Simulation summary

crystal; symmetry; case; experiment; functional; theoretical electronic band gap [eV]
Cd3ZnSe4; P3m1; -; -; DFT-PBE; 0.67
Ta5WN3; Cm, No. 8; -; -; RPBE; 0.00
CoCu; P3m1; -0.75% biaxial strain in the (0001) plane; -; WC; 0.00
AgBiO2; C2/c; on the lattice of KBiO2; -; DFT-PBE; 1.08
WMoSe4; -; sheet, uniaxial ΔL/L_0 = +2.4% along the in-plane direction orthogonal to a shortest lattice vector; -; hybrid DFT (HSE06); 1.98
YAlN2; P3m1, No. 156; -; -; WC; 1.58
In5Sn; C2/m, No. 12; -; -; PBE+D3; 0.00
elpasolite Cs2LiYCl6; -; -; band gap = 7.5 eV (estimate from optical spectroscopy); GW (G0W0 from PBE); 7.82
ZrPCl; P3m1, No. 156; (0001) in-plane biaxial strain of +2.4%, no out-of-plane cell relaxation; -; GW (G0W0 from PBE); 2.60
SrZrZn4Sb4; P2/m, No. 10; (001) in-plane biaxial strain of +3%; -; PBEsol+SOC; 0.00
Zn2SiO4; I-42d, No. 122; -; Zn2SiO4 (willemite, R-3): band gap = 5.4 eV; DFT (LDA); 2.73
Zn2SSe; P3m1, No. 156; -; -; PBE0; 3.19
Ag4PdCuSn2; Pm, No. 6; -; -; DFT-PBEsol; 0.00
PbSnNSb; P3m1, No. 156; -; -; LAK; 0.00
Pb2SnTiO6; I4mm, No. 107; -; -; PBEsol+U; 2.44
Pb3SnTe4; P4/mmm; -1.2% biaxial strain in the (001) plane; -; DFT (r2SCAN); 0.55